Computed values

[HSE06@PBE] CdP2 (I4122): computed E_g = 1.3 eV [expt.: CdP2 (P43212): band gap 2.06 eV (single crystal, 300 K)]
[revPBE] rhombohedral NaCrSe2 (R-3m): net magnetic moment μ = 0.8 μB/atom [expt.: saturation moment per atom 0.75 μB (single crystal, in a saturating field, 2 K, SQUID magnetometry)]
[DFT (LDA)] monoclinic BiSbTe3 (P21/m), 2D slab, 2 layers: computed lowest direct bandgap = 0.458 eV
[PET-MAD-S 1.6 (machine-learned potential)] zinc-blende GaN: bulk modulus B_0 = 189 GPa [expt.: GaN (hexagonal, P63mc): bulk modulus 188 GPa]
[DFT (r2SCAN)] hexagonal SiSn (P63mc), (11-20) surface, 4.2 Å film, hydrogen-capped: slab thickness between the outermost non-H nuclei = 2.075 angstrom, shortest distance between non-H atoms = 2.578 angstrom
[hybrid DFT (HSE06)] tetragonal Sc3GaN4 (I4/mmm), (1 0 0) surface, 6.7 Å film: computed lowest direct bandgap = 2.161 eV
[PW91] monoclinic Rh3Te4 (C2/m), (0 0 1) surface, 17.8 Å film: density of electronic states g(E) within roughly 0.2 eV on either side of the Fermi level = 0.689 states/eV per atom
[PET-OMAD-S (machine-learned potential)] Si3C2Ge (Imm2): bulk modulus B_0 = 152 GPa
[DFT (r2SCAN)] tetragonal PtNi3Si8 (P4/mmm), palladium replacing nickel (site 1 of 2), 1 in 6: density of electronic states g(E) within roughly 0.4 eV on either side of the Fermi level = 0.262 states/eV per atom
[DFT (r2SCAN)] In2AlAs3 (I-4m2), neutral Al vacancy, 30-atom cell, from the pure elements: formation energy = 4.4 eV
[DFT (PBE)] monoclinic Li2ZnSi3 (Cm), arsenic replacing silicon (next to 6 Li, 1 Si and 3 Zn), 1 in 12: substitution energy = -0.5 eV
[r²SCAN+D3(BJ)-ATM] pyrargyrite (Ag3SbS3), tin replacing antimony, 1 in 6 (remark: doubtful): total magnetization of the cell = 0.430 μ_B, maximum spin magnetic moment on a single atom = 0.051 μ_B
[PW91] cubic CdSe (Fm-3m), (0 0 1) surface, 8.6 Å film (remark: doubtful): density of electronic states g(E) within roughly 0.2 eV on either side of the Fermi level = 0.196 states/eV per atom
[SCAN] GaAlAs2 (Pmn21), (100) surface, 6.0 Å film (remark: doubtful: it includes the strain energy of another functional's geometry): surface energy σ = 0.8 J m⁻²
[DFT (r2SCAN)] zinc-blende HfC (F-43m), neutral copper interstitial defect, 32-atom cell, Hf-rich: formation energy = -0.4 eV
[DFT (PBE)] trigonal CdHgTe2 (P3m1), (11-20) surface, 11.7 Å film: surface energy σ = 0.1 J m⁻²
[DFT (PBEsol)] wurtzite AlAs (P63mc), (11-20) surface, 8.0 Å film: ionisation energy = 5.5 eV [expt.: AlAs (F-43m): ionisation energy 6 eV]
[HSE06@PBE] tetragonal HfSnSi2O8 (I-4): computed E_g = 4.9 eV
[vdW-DF] In2GaAl3As6 (C2/m), (100) surface, 13.6 Å film: work function φ = 4.2 eV
[PET-OMAD-S (machine-learned potential)] WC-type NbN: cell volume per atom = 11 Å^3/atom [expt.: volume 10.44 Å³/atom (diffraction)]
[MACE-MPA-0 (machine-learned potential)] orthorhombic W2CoB2 (Immm), (1 0 0) surface, 4.7 Å film: surface energy σ = 3.9 J m⁻²
[DFT (PBE)] rhombohedral Li2TaNbO6 (R-3) (remark: doubtful: it includes the strain energy of another functional's geometry): formation enthalpy = -2.6 eV/atom
[DFT (PBEsol)] tetragonal PbBi (P4/mmm), (1 1 0) surface, 10.0 Å film (remark: doubtful: it includes the strain energy of another functional's geometry): surface energy σ = 0.5 J m⁻²
[PET-OMat-S (machine-learned potential)] cubic SrCaTi2O6 (Fm-3m) (remark: doubtful: the cell and its end members may not have kept one structure): ΔH_mix relative to SrTiO3 (Pm-3m) and CaTiO3 (Pm-3m) = 2.367 meV per atom